Computed values

monoclinic BaPdAsO5 in C2/c
functional: MN12-SX
calculated maximum gap around the Fermi energy: 1.905 eV
calculated energy separation between the highest filled and lowest empty states: 0.065 eV

orthorhombic CaN6 in Fddd, As-for-N substitution (2-fold site), substituted fraction x = 1/36
functional: HSE06
calculated maximum gap around the Fermi energy: 3.580 eV
calculated energy separation between the highest filled and lowest empty states: 3.580 eV

TiMnCoGe in F-43m, Ga substituting for Ge, 1 in 8
functional: HSE06
calculated maximum gap around the Fermi energy: 1.026 eV
calculated energy separation between the highest filled and lowest empty states: 0.000 eV

orthorhombic In2Ga3Al2Sb7 in Imm2, neutral In-on-Al antisite defect (site 2 of 2), supercell of 28 atoms
functional: HSE12
calculated maximum gap around the Fermi energy: 1.042 eV
calculated energy separation between the highest filled and lowest empty states: 1.042 eV

monoclinic Li2ZnSnSe4 in Pc
functional: HISS
calculated maximum gap around the Fermi energy: 3.099 eV
calculated energy separation between the highest filled and lowest empty states: 3.099 eV
experiment: band gap 2.0 eV (powder, diffuse reflectance)

orthorhombic Fe4OF7 in Imm2, Os-for-Fe substitution (site 1 of 3), substituted fraction x = 1/12
functional: HSE06
calculated maximum gap around the Fermi energy: 0.586 eV
calculated energy separation between the highest filled and lowest empty states: 0.306 eV
total spin magnetic moment of the cell: 3 μB
maximum local spin moment: 3.838 μB

monoclinic ZnSnSi2O7 in C2/c, Cd-for-Zn substitution, substituted fraction x = 1/4
functional: sX-LDA
calculated maximum gap around the Fermi energy: 4.607 eV
calculated energy separation between the highest filled and lowest empty states: 4.607 eV

tetragonal cadmium indate (CdIn2O4) in I4_1/amd, Cr-for-In substitution, substituted fraction x = 1/8
functional: r²SCAN+rVV10
calculated maximum gap around the Fermi energy: 0.895 eV
calculated energy separation between the highest filled and lowest empty states: 0.585 eV

tetragonal HfSnO4 in P-42_1m, neutral O monovacancy (next to 1 Hf and 2 Sn), supercell of 24 atoms
functional: DSH
calculated maximum gap around the Fermi energy: 3.228 eV
calculated energy separation between the highest filled and lowest empty states: 3.228 eV

monoclinic CsSc3Cu2Te6 in C2/m, neutral Cu-on-Sc antisite defect (6-fold site), supercell of 36 atoms
functional: HSE06
calculated maximum gap around the Fermi energy: 0.885 eV
calculated energy separation between the highest filled and lowest empty states: 0.000 eV

cubic Rb2SeCl6 in Fm-3m, S-for-Se substitution, substituted fraction x = 1/4
functional: LDA
calculated maximum gap around the Fermi energy: 2.217 eV
calculated energy separation between the highest filled and lowest empty states: 2.217 eV

tetragonal Ga6PAs5 in P-4m2
functional: DD-r²SCANH
calculated maximum gap around the Fermi energy: 1.452 eV
calculated energy separation between the highest filled and lowest empty states: 1.452 eV

trigonal ordered ZnS0.125Se0.875 in P3m1, neutral Se monovacancy (site 5 of 7), supercell of 48 atoms
functional: r²SCAN+D3(BJ)-ATM
calculated maximum gap around the Fermi energy: 1.738 eV
calculated energy separation between the highest filled and lowest empty states: 1.738 eV

orthorhombic ordered PbSe0.25Te0.75 in Pmmm, neutral O in an interstitial position, supercell of 32 atoms
functional: HSE06
calculated maximum gap around the Fermi energy: 1.051 eV
calculated energy separation between the highest filled and lowest empty states: 1.051 eV

monoclinic AlAsSe3 in C2/m, I-for-Se substitution (next to 2 Al and 1 As), substituted fraction x = 1/18
functional: HSE06+D3(BJ)
calculated maximum gap around the Fermi energy: 1.284 eV
calculated energy separation between the highest filled and lowest empty states: 0.000 eV

NiAs-type barium oxide, Rb-for-Ba substitution, substituted fraction x = 1/18
functional: r²SCAN+D3(BJ)
calculated maximum gap around the Fermi energy: 3.046 eV
calculated energy separation between the highest filled and lowest empty states: 0.000 eV
experiment: undoped BaO (Fm-3m): band gap 4.2 eV (single crystal)

monoclinic BaGe3Se4 in Pm
functional: B3PW91
remark: doubtful: the step to a band edge, which was taken from another method's bands, may not hold here
calculated maximum gap around the Fermi energy: 1.379 eV
calculated energy separation between the highest filled and lowest empty states: 1.379 eV

alpha-nickel molybdate, Nb-for-Mo substitution (site 2 of 2), Nb doping level: 25%
functional: LDA+U
calculated maximum gap around the Fermi energy: 2.405 eV
calculated energy separation between the highest filled and lowest empty states: 0.000 eV
experiment: undoped NiMoO4 (C2/m): optical gap 2.81 eV (powder, UV-Vis diffuse reflectance)

cubic NaLuPd6O8 in Pm-3
functional: HISS
calculated maximum gap around the Fermi energy: 1.622 eV
calculated energy separation between the highest filled and lowest empty states: 1.622 eV

orthorhombic ordered Ga0.125Al0.875N in Amm2
functional: HSE06
calculated maximum gap around the Fermi energy: 4.361 eV
calculated energy separation between the highest filled and lowest empty states: 4.361 eV

half-Heusler TiPtGe, Sc-for-Pt substitution, substituted fraction x = 1/8
functional: HSE06
calculated maximum gap around the Fermi energy: 0.674 eV
calculated energy separation between the highest filled and lowest empty states: 0.674 eV
total spin magnetic moment of the cell: 3 μB
maximum local spin moment: 0.642 μB

monoclinic ordered InGaS1.5Se1.5 in C2
functional: HSE06
calculated maximum gap around the Fermi energy: 0.533 eV
calculated energy separation between the highest filled and lowest empty states: 0.533 eV

Ge4Sb2Te7 in R-3m, neutral Ge vacancy (site 2 of 2), 52-atom cell
functional: LDA
calculated maximum gap around the Fermi energy: 0.226 eV
calculated energy separation between the highest filled and lowest empty states: 0.000 eV

Ag4SSe in P4mm, Co substituting for Ag, 1 in 16
functional: HSE06
calculated maximum gap around the Fermi energy: 1.242 eV
calculated energy separation between the highest filled and lowest empty states: 1.242 eV
total spin magnetic moment of the cell: 2 μB
maximum local spin moment: 1.955 μB

tetragonal AgCd2AlTe4 in I-42m, Sb-for-Te substitution, substituted fraction x = 1/16
functional: HSE06
calculated maximum gap around the Fermi energy: 1.448 eV
calculated energy separation between the highest filled and lowest empty states: 0.000 eV

Rb2PdCl4F2 in C2/m, Ni substituting for Pd, 1 in 4
functional: RS-DDH
calculated maximum gap around the Fermi energy: 3.273 eV
calculated energy separation between the highest filled and lowest empty states: 3.273 eV

zirconium disulfide (ZrS2), vanadium-for-Zr substitution in a sheet, V doping level: 11.1%
functional: HISS
remark: doubtful
calculated maximum gap around the Fermi energy: 1.935 eV
calculated energy separation between the highest filled and lowest empty states: 1.935 eV

Al4As3Sb in Cm, Si substituting for As (site 3 of 4), 1 in 12
functional: HSE06
remark: doubtful: the cell isn't fully relaxed
calculated maximum gap around the Fermi energy: 1.227 eV
calculated energy separation between the highest filled and lowest empty states: 0.000 eV

baddeleyite (zirconia)
functional: DD-RSH-CAM
calculated maximum gap around the Fermi energy: 6.310 eV
calculated energy separation between the highest filled and lowest empty states: 6.310 eV
experiment: band gap 5.5 eV

tetragonal MgBeSn2P4 in I-4, Zn-for-Mg substitution, substituted fraction x = 1/4
functional: TPSS
calculated maximum gap around the Fermi energy: 1.297 eV
calculated energy separation between the highest filled and lowest empty states: 1.297 eV

orthorhombic BaSrTa2O7 in Immm
functional: HSE06
calculated maximum gap around the Fermi energy: 3.745 eV
calculated energy separation between the highest filled and lowest empty states: 3.745 eV

M-type gadolinium tantalate in C2/c, F-for-O substitution (4-fold site), substituted fraction x = 1/16
functional: HISS
calculated maximum gap around the Fermi energy: 4.479 eV
calculated energy separation between the highest filled and lowest empty states: 1.862 eV
total spin magnetic moment of the cell: 27 μB
maximum local spin moment: 6.941 μB